Simulation summary

[DFT (LDA)] α-vanadia (remark: doubtful: it relaxed to a cell whose proportions differ from the given one's by over 8%): mean atomic volume = 11.6 Å3/atom [experiment: volume 12.80 Å³/atom (292 K, diffraction)]
[MACE-MPA-0 (machine-learned potential)] Au6GaAlF12 (space group R-3m), at a pressure of 5 GPa: mean atomic volume = 13.8 Å3/atom
[rVV10] ZrPdS4 (space group P2/m), +2.4% biaxial strain parallel to (100): mean atomic volume = 21.4 Å3/atom
[DFT-PBE] alpha-moly disilicide: mean atomic volume = 13.6 Å3/atom [experiment: volume 13.42 Å³/atom (diffraction)]
[DFT-PBE] Co3NiAl4 (space group Im-3m): mean atomic volume = 11.8 Å3/atom
[DFT-r2SCAN] Sn3Ge2SiN8 (space group Pm): mean atomic volume = 14.1 Å3/atom
[DFT-r2SCAN] Hf2ZrTaSi4 (space group Pmmm), at a pressure of 12 GPa: mean atomic volume = 15.8 Å3/atom
[MACE-MPA-0 (machine-learned potential)] IrPt3Si4 (space group I4mm): mean atomic volume = 14.3 Å3/atom
[DFT-PBEsol] BePr3PSe4 (space group P-43m), at a pressure of 3 GPa: mean atomic volume = 25.2 Å3/atom
[DFT-PBEsol] FePdNi (space group Imm2), [010] axis strained uniaxially by -2%: mean atomic volume = 12.2 Å3/atom
[r2SCAN+D3(BJ)] SrPbF4 (space group P4/nmm): mean atomic volume = 15.9 Å3/atom
[MACE-MPA-0+D3(BJ) (machine-learned potential)] LaLuAl2O6 (space group P-3m1), at a pressure of 5 GPa: mean atomic volume = 11.9 Å3/atom
[DFT-PBE] LiZn3SbO6 (space group R-3c): mean atomic volume = 12.3 Å3/atom
[PET-OMat-S (machine-learned potential)] Re2AgGa (space group P4/mmm): mean atomic volume = 15.3 Å3/atom
[PET-OMat-S (machine-learned potential)] BaTiO3 (space group Amm2), -1.5% uniaxial strain along [010]: mean atomic volume = 13.4 Å3/atom [experiment: unstrained BaTiO3 (Amm2): volume 12.85 Å³/atom (diffraction)]
[GFN1-xTB (tight binding)] Sn7C (space group P-43m), -1.5% biaxial strain in the (001) plane: mean atomic volume = 28.1 Å3/atom